Computed values

At the PET-OMat-S (machine-learned potential) level, Mo4RuCo (R-3m, #166) shows a modulus of rigidity (Hill average) of 15.13 GPa, a Young's modulus (Voigt–Reuss–Hill average) of 44.29 GPa, a C11 of 208.9 GPa, a C12 of 198.4 GPa, a C13 of 181.9 GPa and a C33 of 306.4 GPa.
At the Stillinger-Weber (force field) level, Zn3Hg3Se2Te4 (P3m1, #156) shows a modulus of rigidity (Hill average) of 16.19 GPa, a Young's modulus (Voigt–Reuss–Hill average) of 43.75 GPa, a C11 of 68.33 GPa, a C12 of 37.10 GPa, a C13 of 37.38 GPa and a C33 of 80.34 GPa.
According to Tersoff (force field), Ge (Ia-3, #206) has a modulus of rigidity (Hill average) of 37.67 GPa, a Young's modulus (Voigt–Reuss–Hill average) of 96.25 GPa, an E − E_lonsdaleite of 262.9 meV/atom, a Voigt-Reuss-Hill Poisson ratio ν_VRH of 0.278, a hardness (Vickers, empirical estimate) of 5.688 GPa and a polycrystalline longitudinal sound velocity of 4.614 km/s. Experimentally, Ge (Fd-3m) has a shear modulus of 54.6 GPa, a Young's modulus of 131.6 GPa (isotropic aggregate from single-crystal elastic constants) and a longitudinal speed of sound of 5.32 km/s. Experimentally, Ge (cubic, Fd-3m) has a Poisson's ratio of 0.278. Experimentally, Ge (diamond, Fd-3m) has a Knoop hardness of 800 kgf/mm² (298 K).
According to SevenNet-0 (machine-learned potential), Sn2InAl3O8 (Cm) has a modulus of rigidity (Hill average) of 30.07 GPa, a Young's modulus (Voigt–Reuss–Hill average) of 78.16 GPa, a Voigt-Reuss-Hill Poisson ratio ν_VRH of 0.300, a polycrystalline longitudinal sound velocity of 4.679 km/s, an aggregate shear-wave velocity VS of 2.503 km/s and a Debye temperature ΘD from the average sound velocity of 346.4 K.
At the MACE-MPA-0 (machine-learned potential) level, PbAl2SnO6 (P4/mmm) shows a modulus of rigidity (Hill average) of 50.94 GPa, a Young's modulus (Voigt–Reuss–Hill average) of 138.7 GPa, a C11 of 211.8 GPa, a C12 of 163.9 GPa, a C13 of 123.8 GPa and a C33 of 256.8 GPa.
According to MACE-MPA-0 (machine-learned potential), ordered Ta0.25Nb0.75O2 (Pmmm, #47) has a modulus of rigidity (Hill average) of 71.90 GPa, a Young's modulus (Voigt–Reuss–Hill average) of 195.2 GPa, a Voigt-Reuss-Hill Poisson ratio ν_VRH of 0.358, a polycrystalline longitudinal sound velocity of 6.974 km/s, an aggregate shear-wave velocity VS of 3.283 km/s and a Debye temperature ΘD from the average sound velocity of 478.0 K.
According to PBE, LiCdPO4 (I-4, #82) has a modulus of rigidity (Hill average) of 21.30 GPa, a Young's modulus (Voigt–Reuss–Hill average) of 56.92 GPa, a C11 of 83.97 GPa, a C12 of 41.75 GPa and a C13 of 49.22 GPa.
According to PET-OMat-S (machine-learned potential), Co4OsN4 (P-43m, #215) has a modulus of rigidity (Hill average) of 75.49 GPa, a Young's modulus (Voigt–Reuss–Hill average) of 205.4 GPa, a C11 of 421.6 GPa, a C12 of 158.0 GPa and a C44 of 51.04 GPa.
According to PET-OMat-S (machine-learned potential), ZrRuC (P-62m, #189) has a modulus of rigidity (Hill average) of 132.0 GPa, a Young's modulus (Voigt–Reuss–Hill average) of 332.2 GPa, a C11 of 403.3 GPa, a C12 of 117.3 GPa, a C13 of 161.2 GPa and a C33 of 377.9 GPa.
According to PET-OMAD-S (machine-learned potential), B20 CoSi has a modulus of rigidity (Hill average) of 120.0 GPa, a Young's modulus (Voigt–Reuss–Hill average) of 305.8 GPa, a C11 of 380.4 GPa, a C12 of 148.9 GPa, a C44 of 122.9 GPa and a Voigt-Reuss-Hill Poisson ratio ν_VRH of 0.275. Experiment gives CoSi (P213) a C11 of 345.3 GPa (single crystal, 300 K), a C12 of 131.3 GPa (single crystal, 300 K) and a C44 of 115.9 GPa (single crystal, 300 K).
According to MACE-MPA-0 (machine-learned potential), Pt3IrGeSi3 (Pm, #6) has a modulus of rigidity (Hill average) of 70.74 GPa and a Young's modulus (Voigt–Reuss–Hill average) of 189.4 GPa.
At the MEAM (force field) level, Pd4Ni3 (R-3m, #166) shows a modulus of rigidity (Hill average) of 61.16 GPa, a Young's modulus (Voigt–Reuss–Hill average) of 165.6 GPa, a C11 of 296.1 GPa, a C12 of 151.9 GPa, a C13 of 128.4 GPa and a C33 of 291.5 GPa.
According to PET-OMAD-S (machine-learned potential), Ba2TiMoO6 (P4/mmm, #123) has a modulus of rigidity (Hill average) of 100.2 GPa, a Young's modulus (Voigt–Reuss–Hill average) of 253.5 GPa, a C11 of 324.6 GPa, a C12 of 110.4 GPa, a C13 of 111.7 GPa and a C33 of 304.2 GPa.
At the LDA level, LaLuAl2O6 (P4/mmm, #123) shows a modulus of rigidity (Hill average) of 147.8 GPa, a Young's modulus (Voigt–Reuss–Hill average) of 364.5 GPa, a C11 of 401.0 GPa, a C12 of 149.7 GPa and a C13 of 135.2 GPa.
According to PBEsol, ordered In0.5Ga0.5AlO3 (R3, #146) has a modulus of rigidity (Hill average) of 108.9 GPa, a Young's modulus (Voigt–Reuss–Hill average) of 277.7 GPa, a C11 of 395.0 GPa, a C12 of 162.7 GPa and a C13 of 109.3 GPa.
According to PET-OMat-S (machine-learned potential), TiSiC2 (R3m, #160) has a modulus of rigidity (Hill average) of 68.31 GPa, a Young's modulus (Voigt–Reuss–Hill average) of 181.0 GPa, a C11 of 316.5 GPa, a C12 of 99.38 GPa, a C13 of 92.69 GPa and a C33 of 347.8 GPa.
At the PET-OMAD-S (machine-learned potential) level, Al8PAs7 (Pm) shows a modulus of rigidity (Hill average) of 36.93 GPa, a Young's modulus (Voigt–Reuss–Hill average) of 94.07 GPa, a Voigt-Reuss-Hill Poisson ratio ν_VRH of 0.274, a hardness (Vickers, empirical estimate) of 5.577 GPa, a polycrystalline longitudinal sound velocity of 5.780 km/s and an aggregate shear-wave velocity VS of 3.227 km/s.
At the PET-MAD-S 1.6 (machine-learned potential) level, CuTi (Cmcm, #63) (remark: doubtful: it relaxed to a cell whose proportions differ from the given one's by over 8%) shows a modulus of rigidity (Hill average) of 36.58 GPa, a Young's modulus (Voigt–Reuss–Hill average) of 99.80 GPa, a Voigt-Reuss-Hill Poisson ratio ν_VRH of 0.364, a polycrystalline longitudinal sound velocity of 5.130 km/s, an aggregate shear-wave velocity VS of 2.373 km/s and a Debye temperature ΘD from the average sound velocity of 328.3 K. As measured, Cu0.5Ti0.5 (alloy, amorphous) has a Debye temperature of 326 K (calorimetric, melt-spun ribbon, from low-temperature T^3 term, pulse calorimetry). As measured, CuTi (amorphous) has a Young's modulus of 98.6 GPa and a Poisson's ratio of 0.36 (293 K).
At the revPBE+D3 level, Cd3S2Se (Imm2, #44) shows a modulus of rigidity (Hill average) of 12.07 GPa, a Young's modulus (Voigt–Reuss–Hill average) of 33.73 GPa, a Voigt-Reuss-Hill Poisson ratio ν_VRH of 0.397, a polycrystalline longitudinal sound velocity of 3.739 km/s and an aggregate shear-wave velocity VS of 1.546 km/s.
According to PBEsol, wurtzite InP (P6_3mc, #186) has a modulus of rigidity (Hill average) of 31.81 GPa, a Young's modulus (Voigt–Reuss–Hill average) of 82.37 GPa, a C11 of 112.9 GPa, a C12 of 49.25 GPa and a C13 of 36.90 GPa. Experiment gives InP (F-43m) a shear modulus of 34.3 GPa (isotropic average of measured elastic constants) and a Young's modulus of 86 GPa.
At the MACE-MPA-0 (machine-learned potential) level, ordered PbHf0.5Ti0.5O3 (Imm2, #44) shows a modulus of rigidity (Hill average) of 49.94 GPa, a Young's modulus (Voigt–Reuss–Hill average) of 131.0 GPa, a Voigt-Reuss-Hill Poisson ratio ν_VRH of 0.312, a polycrystalline longitudinal sound velocity of 4.535 km/s, an aggregate shear-wave velocity VS of 2.371 km/s and a Debye temperature ΘD from the average sound velocity of 329.4 K.
According to PET-OMat-S (machine-learned potential), CrNbN2 (Fd-3m, #227) has a modulus of rigidity (Hill average) of 110.2 GPa, a Young's modulus (Voigt–Reuss–Hill average) of 294.4 GPa, a Γ-point frequency of the computational cell's topmost phonon branch of 618.5 1/cm, an energy per atom referenced to the P4/mmm atomic arrangement of -31.31 meV/atom, a Voigt-Reuss-Hill Poisson ratio ν_VRH of 0.336 and a polycrystalline longitudinal sound velocity of 7.838 km/s.
According to SevenNet-l3i5 (machine-learned potential), SrCaNb2O6 (Imm2) has a modulus of rigidity (Hill average) of 52.63 GPa, a Young's modulus (Voigt–Reuss–Hill average) of 142.6 GPa, a Voigt-Reuss-Hill Poisson ratio ν_VRH of 0.355, a polycrystalline longitudinal sound velocity of 6.743 km/s, an aggregate shear-wave velocity VS of 3.195 km/s and a Debye temperature ΘD from the average sound velocity of 453.0 K.
According to PBE+D3(BJ), MoSSe (P6_3mc, #186) has a modulus of rigidity (Hill average) of 44.30 GPa, a Young's modulus (Voigt–Reuss–Hill average) of 106.6 GPa, a C11 of 208.3 GPa, a C12 of 47.32 GPa and a C13 of 12.53 GPa.
At the PET-OMat-S (machine-learned potential) level, WMoSi4 (P2) shows a modulus of rigidity (Hill average) of 130.3 GPa, a Young's modulus (Voigt–Reuss–Hill average) of 322.6 GPa, a Voigt-Reuss-Hill Poisson ratio ν_VRH of 0.238, a polycrystalline longitudinal sound velocity of 6.884 km/s, an aggregate shear-wave velocity VS of 4.037 km/s and a Debye temperature ΘD from the average sound velocity of 558.6 K.
According to PET-OMat-S+D3(BJ) (machine-learned potential), CdHgZnTe3 (P3m1) has a modulus of rigidity (Hill average) of 14.11 GPa, a Young's modulus (Voigt–Reuss–Hill average) of 38.00 GPa, a C11 of 59.74 GPa, a C12 of 33.78 GPa, a C13 of 27.36 GPa and a C33 of 74.94 GPa.
According to EAM (force field), MoAg (Pmma, #51) has a modulus of rigidity (Hill average) of 35.73 GPa, a Young's modulus (Voigt–Reuss–Hill average) of 98.59 GPa, a Voigt-Reuss-Hill Poisson ratio ν_VRH of 0.380, a polycrystalline longitudinal sound velocity of 4.352 km/s, an aggregate shear-wave velocity VS of 1.917 km/s and a Debye temperature ΘD from the average sound velocity of 248.6 K.
At the EAM (force field) level, PtAg6CuAl8 (Pmmm, #47) (remark: doubtful: it relaxed to a cell whose proportions differ from the given one's by over 8%) shows a modulus of rigidity (Hill average) of 32.89 GPa and a Young's modulus (Voigt–Reuss–Hill average) of 88.85 GPa.
At the Tersoff (force field) level, Si shows a modulus of rigidity (Hill average) of 51.68 GPa, a Young's modulus (Voigt–Reuss–Hill average) of 131.8 GPa, a C11 of 142.5 GPa, a C12 of 75.39 GPa, a C44 of 69.02 GPa and a Voigt-Reuss-Hill Poisson ratio ν_VRH of 0.275. Experimentally, it has a shear modulus of 66.7 GPa (298 K, Voigt-Reuss-Hill average), a Young's modulus of 160 GPa (300 K, nominal value), a C11 of 165.78 GPa (single crystal, 298 K), a C12 of 63.94 GPa (diamond, single crystal), a C44 of 79.56 GPa (cubic, single crystal) and a Poisson's ratio of 0.22 (polycrystal, polysilicon).
According to SevenNet-l3i5 (machine-learned potential), MnFe2CoB2 (Cmm2, #35) has a modulus of rigidity (Hill average) of 102.2 GPa, a Young's modulus (Voigt–Reuss–Hill average) of 269.3 GPa, a Voigt-Reuss-Hill Poisson ratio ν_VRH of 0.318, a polycrystalline longitudinal sound velocity of 7.060 km/s, an aggregate shear-wave velocity VS of 3.645 km/s and a Debye temperature ΘD from the average sound velocity of 586.4 K.
According to PBEsol, B4SbAs3 (P-43m, #215) has a modulus of rigidity (Hill average) of 112.8 GPa, a Young's modulus (Voigt–Reuss–Hill average) of 262.1 GPa, a C11 of 247.9 GPa, a C12 of 69.79 GPa and a C44 of 132.1 GPa.
According to PET-MAD-S 1.6 (machine-learned potential), TaSi4C5 (R3m, #160) has a modulus of rigidity (Hill average) of 143.4 GPa, a Young's modulus (Voigt–Reuss–Hill average) of 349.1 GPa, a C11 of 430.3 GPa, a C12 of 88.01 GPa, a C13 of 82.48 GPa and a C33 of 487.6 GPa.